{"formula": "epsilon-TiH2", "sg": "I4/mmm", "xc": "PBE", "remark": "without LO-TO splitting", "top optical phonon [cm⁻¹]": 1351}
{"formula": "hexagonal tungsten disulfide (WS2)", "sg": "P6_3/mmc", "xc": "LDA", "mean electron mass [electron masses]": 0.49}
{"formula": "CuAlAsBr", "sg": "I212121", "xc": "PBE", "remark": "without LO-TO splitting", "top optical phonon [cm⁻¹]": 385}
{"formula": "cubic BST50 (BaSrTi2O6)", "sg": "Fm-3m", "case": "ε_biax = +2.4% in the (001) plane", "xc": "r²SCAN", "volume [Å³ per atom]": 12.8}
{"formula": "CuPt-ordered Ga2PAs", "case": "ε_biax = +2% in the (0001) plane", "xc": "PBEsol", "lattice constant a [Å]": 4.000, "lattice constant c [Å]": 19.06, "density [g/cm³]": 4.628, "mean distance to the nearest neighbour [Å]": 2.397, "shortest distance from Ga to its first shell of neighbours [Å]": 2.358, "longest distance from Ga to its first shell of neighbours [Å]": 2.451}
{"formula": "monoclinic HfWO4", "sg": "Pc", "xc": "MACE-MPA-0 (machine-learned potential)", "shear modulus (Hill average) [GPa]": 64.57, "Young's modulus (Hill average) [GPa]": 173.7, "Poisson's ratio (Hill average)": 0.345, "longitudinal speed of sound in a polycrystal [km/s]": 5.207, "transverse speed of sound in a polycrystal [km/s]": 2.534, "elastic Debye temperature [K]": 373.0}
{"formula": "tetragonal diindium pentatelluride (In2Te5)", "sg": "I4/m", "case": "+1.5% [001] uniaxial strain", "xc": "LDA", "volume [Å³ per atom]": 33.2, "experimental value": "unstrained In2Te5 (C2/c): volume 35.19 Å³/atom (diffraction)"}
{"formula": "alpha-NaH2N", "sg": "Fddd", "xc": "PBEsol", "hole mass (harmonic mean over directions) [m_e]": 2.184}